DFT results

Na4P2Se6 (Cmce, No. 64) | r2SCAN+rVV10 | volume per atom 25.5 Å³ per atom
Ge6Hf5Sc5 (Amm2, No. 38) | r²SCAN | volume per atom 19.6 Å³ per atom
PdTe2Th (P3m1, No. 156) | r2SCAN+rVV10 | volume per atom 32.3 Å³ per atom
Ba16CeHf7O32 (P4/mmm, No. 123) | PBE0 | volume per atom 16.9 Å³ per atom
AlAsGaP (R3m, No. 160) | HSE06 | volume per atom 21.7 Å³ per atom
InSbS2 (Pm) | r2SCAN+rVV10 | volume per atom 25.9 Å³ per atom
CuLi5N3Ni2 (Amm2, No. 38) | r²SCAN | volume per atom 11.4 Å³ per atom
Ga5Ti2 (P4/mbm, No. 127) | r²SCAN | volume per atom 16.4 Å³ per atom
indium orthotantalate (InTaO4) (C2/m, No. 12) | HSE06 | volume per atom 14.2 Å³ per atom; vs lab value: InTaO4 (P2/c): volume = 11.98 Å³/atom (diffraction)
BeMgSe2 (I-42d, No. 122) | r2SCAN+rVV10 | volume per atom 21.1 Å³ per atom
AgBaP (P6_3/mmc, No. 194) | HSE06 | volume per atom 26.2 Å³ per atom; vs lab value: volume = 25.76 Å³/atom (diffraction)
magnesium zirconium trioxide (MgZrO3) (P2_1/c, No. 14) | r²SCAN | volume per atom 11.7 Å³ per atom
BYF (BaY2F8) (C2/m, No. 12) | r²SCAN | volume per atom 14.0 Å³ per atom
Fe2Co3Al (Cmmm) | r²SCAN | volume per atom 11.4 Å³ per atom
antiperovskite OSnSr3 | r²SCAN | volume per atom 27.3 Å³ per atom
C2TiW (R-3m, No. 166) | r²SCAN | volume per atom 10.2 Å³ per atom
SbScZr2 (I-4, No. 82) | r²SCAN | volume per atom 23.3 Å³ per atom
Cu3AlSe4 (I-42m) | r²SCAN | volume per atom 21.0 Å³ per atom
C40 TiSi2 (P6222) | r²SCAN | volume per atom 14.0 Å³ per atom; vs lab value: TiSi2 (Fddd): volume = 14.14 Å³/atom (diffraction)
LaN3V (P1, No. 1) | r²SCAN | volume per atom 12.9 Å³ per atom
As3In5Se3 (Cm, No. 8) | r²SCAN | volume per atom 29.3 Å³ per atom
Al4Mn2Ru3 (P-3m1, No. 164) | r²SCAN | volume per atom 13.6 Å³ per atom
Ni2Zn3Zr (Imm2, No. 44) | r²SCAN | volume per atom 13.8 Å³ per atom
BaF6Mg2 (P4/mmm, No. 123) | r²SCAN | volume per atom 14.4 Å³ per atom
Ca4P4Si (P-43n, No. 218) | r²SCAN | volume per atom 23.2 Å³ per atom
Sc2ZrN3 (C2/m) | r²SCAN | volume per atom 11.6 Å³ per atom
perovskite GaLuO3 (Pnma, No. 62) | r2SCAN+U | volume per atom 10.7 Å³ per atom
Ni2Si3 (P6_3/mmc, No. 194) | r²SCAN | volume per atom 12.8 Å³ per atom
Hf2IrMn3 (R-3m, No. 166) | r²SCAN | volume per atom 15.9 Å³ per atom
Ge2KPt (Cmcm, No. 63) | r²SCAN | volume per atom 23.4 Å³ per atom
Ca4Li2O13Si4 (P-1, No. 2) | r²SCAN | volume per atom 12.3 Å³ per atom
In31S16Sn16Ta (P2, No. 3), no spin | r2SCAN+rVV10 | volume per atom 30.4 Å³ per atom